PET-OMAD-S (machine-learned potential) run on MgZn3O4 (space group Amm2), -1% uniaxial strain along [100] finished: volume = 12 Å³/atom
MACE-MPA-0 (machine-learned potential) run on ordered Al0.5Ga0.5F3 (space group R-3), (0001)-plane biaxial strain: +0.75% finished: volume = 12 Å³/atom
PBE run on Cu2FeSnS4 (space group Fmm2) (remark: doubtful: the gap is so narrow that the bands may be crossed or inverted) finished: calculated band gap = 0.0 eV [experiment: Cu2FeSnS4 (I-42m): optical gap = 1.33 eV (powder, solvothermal spheres 0.4-0.6 um, approximate value)]
PBE run on w-BN finished: volume = 6 Å³/atom [experiment: BN (F-43m): volume = 5.91 Å³/atom (diffraction)]